GGA-PBEsol run on Cl6NaRb2Sm in Fm-3m, at the lattice parameters of Cs2NaSmCl6 finished: net magnetic moment μ = 0.50 μB/atom
MS1 run on TiCoCu4 in F-43m, on the lattice of ZrCoCu4 finished: net magnetic moment μ = 0.19 μB/atom
PBEsol+SOC run on Cl2Fe2O4Sr3 in I4/mmm finished: net magnetic moment μ = 0.61 μB/atom
DFT-LDA run on Co2Sn in P6_3/mmc finished: net magnetic moment μ = 0.43 μB/atom; vs measured: saturation moment per atom 0.2667 μB (polycrystal, 10 K, magnetometry)
r2SCAN meta-GGA run on Fe2N3NaSr2 in C2/c, -3% strain applied along the [100] axis finished: net magnetic moment μ = 0.00 μB/atom
HISS run on Co2ErZr in Fm-3m, under biaxial strain of +3% in the (110) plane finished: net magnetic moment μ = 1.08 μB/atom
r²SCAN+D3(BJ) run on S4Te2V2W in P3m1 finished: net magnetic moment μ = 0.23 μB/atom
v2-sregTM run on Fe4Ga5Mn in P4/mmm finished: net magnetic moment μ = 0.44 μB/atom
HSE06 hybrid DFT run on Mg6MnO8 in Fm-3m, +1% uniaxial strain along [001], other dimensions held finished: net magnetic moment μ = 0.20 μB/atom
HISS run on Co3Zn4 in R-3m, on the lattice of Ir3Zn4 (remark: doubtful: a control may not isolate what it is meant to, or may not be quite as described) finished: net magnetic moment μ = 0.82 μB/atom
HSE06 hybrid DFT run on AgAuCo4Y6 in I4/mmm finished: net magnetic moment μ = 0.27 μB/atom
GGA-PBEsol run on CoFeGaV in F-43m finished: net magnetic moment μ = 0.24 μB/atom
PBEsol+SOC run on Co3Ga2Ni3 in Pmmm finished: net magnetic moment μ = 0.59 μB/atom
mBEEF run on MoS8Ti2Zr in P2/m finished: net magnetic moment μ = 0.16 μB/atom
HSE06 hybrid DFT run on CoGaS7Y3 in P6_3, collinear AFM, moments changing sign from one (0001) plane to the next finished: net magnetic moment μ = 0.08 μB/atom
rMS-RPBEl run on Br5Rb2Ti in P4/mmm finished: net magnetic moment μ = 0.12 μB/atom